First-principles data

Q: What does SevenNet-0+D3(BJ) (machine-learned potential) give for MgZnF4 (P-421m, tetragonal) (-1% (001) biaxial strain)?
A: The volume is 11.4 Å³ per atom.

Q: What does DFT-r2SCAN give for carborundum (SiC) (R-3m, rhombohedral)?
A: The volume is 10.9 Å³ per atom.
Experimentally, SiC (R3m) has a volume of 10.33 Å³/atom (diffraction).

Task: estimate the DFT-r2SCAN result for Hf6AlC7 (R-3m).
Answer: volume 12.1 Å³ per atom

Task: estimate the DFT-PBEsol result for HgZnSe2 (P3m1, trigonal) (-0.5% (0001) biaxial strain).
Answer: volume 25.4 Å³ per atom

Q: What does WC give for wurtzite GaN (P63mc) (+1% uniaxial strain along [1-100])?
A: The volume is 11.5 Å³ per atom.
As measured, unstrained GaN (P63mc) has a volume of 11.52 Å³/atom (diffraction).

Task: estimate the DFT-PBE result for VHfTaC3 (P3m1, trigonal).
Answer: volume 10.9 Å³ per atom

Q: What does PET-OMat-S (machine-learned potential) give for RbW2O6 (Fd-3m)?
A: The volume is 16.0 Å³ per atom.

Q: What does PET-OMat-S (machine-learned potential) give for SrZrNi4P4 (C2/m, monoclinic)?
A: The volume is 14.1 Å³ per atom.

Task: estimate the DFT-PBEsol result for NbBSi2 (R3m, rhombohedral) (+1.5% (0001) biaxial strain).
Answer: volume 13.9 Å³ per atom

Q: What does DFT-r2SCAN give for zinc-blende ZnTe?
A: The volume is 28.6 Å³ per atom.
In experiments on it, the volume is 28.08 Å³/atom (diffraction).

Task: estimate the PET-OMAD-S (machine-learned potential) result for La2Sb (I4/mmm, tetragonal) (+1.6% (001) biaxial strain).
Answer: volume 32.2 Å³ per atom
In experiments on unstrained La2Sb (I4/mmm), the volume is 32.32 Å³/atom (diffraction).

Q: What does rev-vdW-DF2 give for ScGe2InTe5 (P3m1, trigonal) (at 4 GPa)?
A: The volume is 26.6 Å³ per atom.